formula, symmetry, case, theory, calculated lowest direct band-gap energy E_dir [eV], measured
(010)-oriented ordered Sb2Se1.5Te1.5 surface, C2/m, 8.3 Å thick, PBEsol+D3, 1.044, -
(11-20)-oriented GeSi2 surface, P3m1, H-capped slab of thickness 3.9 Å, rSCAN, 2.389, -
Bi2SeTe2, R3m, "free-standing 2D crystal, 2L", HSE06@PBE, 0.926, "bulk Bi2SeTe2 (kawazulite, rhombohedral tetradymite-type, R-3m): band gap 0.3 eV (single crystal, 295 K, infrared reflectance with Kramers-Kronig analysis)"
(010)-oriented m-lithium metazirconate surface, -, 4.5 Å thick, GGA-PBEsol, 1.679, "bulk Li2ZrO3 (C2/c): smallest direct gap 5.5 eV (powder, UV-vis diffuse reflectance)"
PbZnO2, P4mm, "sheet, 1 layer", HSE, 4.403, -
Al2TeSe, R3m, "sheet, 3 layers", HSE06@PBE, 2.311, -
ordered Mg0.5Zn0.5O, R-3m, -, HSE06+D3(BJ), 4.818, "Mg0.5Zn0.5O (alloy, P63mc): band gap 4.5 eV (film)"
(11-20)-oriented Al2AsGaP2 surface, P3m1, 7.9 Å thick, PBE+D3(BJ), 1.492, -
potassium cadmium trichloride, Pnma, -, GGA-PBE, 3.689, -
ordered In0.5Ga0.5S, P3m1, "free-standing 2D crystal, 2L", HSE, 2.424, -
SnPtSSe3, Pm, "sheet, 4 layers", GGA-PBEsol, 0.619, -
Sb4S3Se3, Pmc21, "sheet, 2 layers", r2SCAN+D4, 1.222, "Sb4S3Se3 (alloy, Pnma): band gap 1.33 eV (nanostructure, optical absorption)"
Cr2Ge6Mo, C222, -, r²SCAN, 0.335, -
(100)-oriented laurionite-type BrHOPb surface, -, 10.9 Å thick, HSE06@PBE, 3.916, -
stishovite (silicon dioxide), P42/mnm, "(110) surface, 8.9 Å thick", HSE06@PBE, 5.584, "bulk SiO2 (P42/mnm): optical gap 8.75 eV (single crystal, 290 K, optical absorption threshold)"
zinc-blende tin carbide, -, -, HSE06@PBE, 1.586, -